{"compound": "GaMnSe2I", "space_group": "P2/m", "method": "MACE-MPA-0 (machine-learned potential)", "remark": "not the ground state", "volume [A^3/atom]": 27.5}
{"compound": "AlB3N4", "space_group": "P-4m2", "system": "+3% (110) biaxial strain", "method": "LDA", "volume [A^3/atom]": 7.0}
{"compound": "Rh2TiZn", "space_group": "Fm-3m", "method": "r2SCAN+SOC", "volume [A^3/atom]": 13.8}
{"compound": "delafossite AgAlO2", "space_group": "R-3m", "method": "PET-MAD-S 1.6 (machine-learned potential)", "volume [A^3/atom]": 11.0, "measured": "AgAlO2 (P63/mmc): volume 11.09 Å³/atom (diffraction)"}
{"compound": "LaNbC2", "space_group": "P4/mmm", "method": "MACE-MPA-0 (machine-learned potential)", "volume [A^3/atom]": 14.9}
{"compound": "Zn2Cd2TeSe3", "space_group": "Fmm2", "method": "LDA", "volume [A^3/atom]": 25.9}
{"compound": "PbBaZr2O6", "space_group": "P4/mmm", "system": "-1% uniaxial strain along [100]", "method": "PBEsol", "volume [A^3/atom]": 14.3}
{"compound": "Ga4PAs3", "space_group": "P-4m2", "method": "PET-MAD-S 1.6 (machine-learned potential)", "volume [A^3/atom]": 22.1}